DFT results

With PBEsol, we obtain for the zirconium selenide Zr$_{2}$Se [P6$_{3}$/mmc] (remark: without LO-TO splitting) a highest zone-center phonon frequency of 248 cm⁻¹.
Calculations on ScLuCS [R3m] with PET-OMat-S (machine-learned potential) yield an elastic constant C44 of 87.77 GPa, a Poisson's ratio (Hill average) of 0.203, a longitudinal speed of sound in a polycrystal of 5.880 km/s, a transverse speed of sound in a polycrystal of 3.591 km/s and an elastic Debye temperature of 464.4 K.
With r²SCAN, we obtain for Cu$_{2}$SiS$_{2}$Te [Imm2] a volume of 20.1 Å³ per atom.
With SevenNet-0 (machine-learned potential), we obtain for Co5Ni [P4/mmm] (on the lattice of Rh5Ni) (remark: without LO-TO splitting) a highest zone-center phonon frequency of 147 cm⁻¹.
Calculations on L21 InCu$_{2}$Gd with r²SCAN yield a net magnetic moment of 1.80 μB per atom.
With r²SCAN, we obtain for ScAgSeTe [R-3m] (at 1.5 GPa) (remark: without LO-TO splitting) a highest zone-center phonon frequency of 228 cm⁻¹.
With r2SCAN+D3(BJ), we obtain for lithium iodide [P$\bar{3}$m1] a lowest optical phonon at the zone centre (negative if imaginary) of 47.57 cm⁻¹.
With HSE06, we obtain for the Nb-Ni-Cu-In compound NbNiCuIn [F$\bar{4}$3m] a density of states within about 0.2 eV of the Fermi level of 0.417 states/eV per atom, a mean Fermi velocity of 5.123 10⁵ m/s, a shear modulus (Hill average) of 60.29 GPa, a Young's modulus (Hill average) of 161.2 GPa, an elastic constant C11 of 206.6 GPa and an elastic constant C12 of 143.5 GPa.
Calculations on the molybdenum carbide Mo$_{4}$C$_{3}$ [R3m] with BEEF-vdW yield a density of states within about 0.2 eV of the Fermi level of 0.546 states/eV per atom.
With PBEsol, we obtain for Y2PtNi [P4/mmm] a formation energy of -0.76 eV per atom.
Calculations on the potassium scandium bromide K$_{3}$ScBr$_{6}$ [C2/m] with HSE06 yield a theoretical smallest direct gap of 4.746 eV.
With PBEsol, we obtain for the calcium cobalt carbide Ca$_{3}$CoC$_{4}$ [C2/m] ((100) biaxial strain, ε = -1%) a density of states within about 0.2 eV of the Fermi level of 0.314 states/eV per atom, an energy relative to the unstrained cell of 0.789 meV/atom and a mean in-plane stress, positive in tension of -0.876 GPa.
With PBEsol, we obtain for the strontium niobium sulfide Sr$_{2}$Nb$_{2}$S$_{7}$ [Cmc2$_{1}$] a theoretical smallest direct gap of 0.552 eV.
With PET-MAD-S 1.6+D3(BJ) (machine-learned potential), we obtain for In2Ga2SSe3 [Pm] a volume of 26.0 Å³ per atom.
With rVV10, we obtain for NiZnSrSi$_{2}$N [F222] a density of states within about 0.4 eV of the Fermi level of 0.335 states/eV per atom.
Calculations on tellurium disulfide [R$\bar{3}$m] with HSE06+D3 yield a volume of 25.3 Å³ per atom.
With r²SCAN, we obtain for Al$_{3}$Hg$_{3}$Sb$_{3}$SO$_{2}$ [Cm] a lowest optical phonon at the zone centre (negative if imaginary) of 27.61 cm⁻¹.
With r2SCAN+rVV10, we obtain for CdMgSi$_{2}$Sb$_{4}$ [I$\bar{4}$] a formation energy of -0.02 eV per atom.
Calculations on the niobium ruthenium boride Nb$_{2}$Ru$_{6}$B [Fm$\bar{3}$m] with r²SCAN yield a theoretical band gap of 0.00 eV.
With SevenNet-l3i5 (machine-learned potential), we obtain for monoclinic barium bismuthate [C2/m] (+2% equibiaxial strain in (001), other strain components zero) a lowest optical phonon at the zone centre (negative if imaginary) of 31.83 cm⁻¹.
With PBEsol, we obtain for Ge$_{3}$C [R3m] an elastic constant C13 of 53.50 GPa, an elastic constant C33 of 223.4 GPa, an elastic constant C44 of 52.92 GPa, a Poisson's ratio (Hill average) of 0.271, a Vickers hardness (empirical estimate) of 7.408 GPa and a longitudinal speed of sound in a polycrystal of 5.284 km/s.
With SevenNet-l3i5 (machine-learned potential), we obtain for the Ta-Al-Cu compound TaAl$_{2}$Cu [P4/mmm] an elastic constant C44 of 53.40 GPa, a Poisson's ratio (Hill average) of 0.348, a longitudinal speed of sound in a polycrystal of 5.081 km/s, a transverse speed of sound in a polycrystal of 2.455 km/s and an elastic Debye temperature of 334.2 K.
Calculations on LiHfIrSi [F-43m] with HSE12 yield a theoretical band gap of 2.73 eV.
With rVV10, we obtain for HfSeTe [P3m1] (3 GPa) a volume of 26.5 Å³ per atom.
With r²SCAN, we obtain for Ca4Cu4Sb3As [I4mm] a formation energy of -0.76 eV per atom.
With PBEsol, we obtain for InAl4N5 [R-3m] (remark: without LO-TO splitting) a highest zone-center phonon frequency of 786 cm⁻¹.
Calculations on LaPdGa3 [I4mm] with MACE-MPA-0 (machine-learned potential) (remark: without LO-TO splitting) yield a highest zone-center phonon frequency of 208 cm⁻¹.
With HSE06+D3, we obtain for chlorogermane [Cmc2$_{1}$] a theoretical smallest direct gap of 6.280 eV.
With r2SCAN+D4, we obtain for Hg$_{2}$Te$_{2}$SeS$_{3}$ [Cm] a hole mass (harmonic mean over directions) of 0.665 m_e.
Calculations on the Ti-V-W compound TiVW$_{2}$ [F$\bar{4}$3m] with HSEsol yield a density of states within about 0.2 eV of the Fermi level of 0.992 states/eV per atom and a mean Fermi velocity of 5.774 10⁵ m/s.
Calculations on the magnesium zinc oxide MgZn$_{2}$O$_{3}$ [I4/mmm] with DD-RSH-CAM yield a theoretical band gap of 4.75 eV. In experiments on MgZn2O3 (alloy, P63mc), the band gap is 3.99 eV (film, optical transmission).
Calculations on the strontium iridium oxide Sr$_{2}$IrO$_{3}$ [Immm] with PBEsol yield a bulk modulus of 122 GPa.